Calculated properties

Calculations on Ga2AsCl (#31) ((001) plane strained biaxially by +2%, remaining dimensions unchanged) with DFT-PBEsol (remark: without LO-TO splitting) yield an ω_max(Γ) of 282 cm^-1.

With DFT (LDA), we obtain for NbTaN2 (#187) (+1% biaxial strain parallel to (0001)) an average DOS within approximately ±0.2 eV of the Fermi level of 0.206 states/eV per atom and a Fermi-surface average of vF of 4.492 10⁵ m/s.

Calculations on zircon-type hafnium silicate ([100]–[001] shear strain: +3.38%) with DFT (r2SCAN) yield a lowest zone-center optical phonon frequency (negative if imaginary) of 142.9 cm^-1.

Calculations on PtMgPb (Imma) with PET-OMAD-S (machine-learned potential) yield a lowest zone-center optical phonon frequency (negative if imaginary) of -41.27 cm^-1.

When Te (P3121) at ambient pressure is measured, the volume is 33.99 Å³/atom (diffraction). Calculations on trigonal Te (P3221) (at 1 GPa) with PET-OMat-S+D3(BJ) (machine-learned potential) yield a volume per atom of 31.5 Å^3/atom.

Calculations on SnSi5Ge6 (#25) with GLLB-SC yield a conduction-band effective mass of 0.27 m0.

Calculations on K2LuAgI6 (Fm-3m) with DFT-PBEsol yield a conduction-band effective mass of 0.22 m0.

With revTPSS, we obtain for PdPtSbBi (#156) a calculated energy gap of 0.00 eV.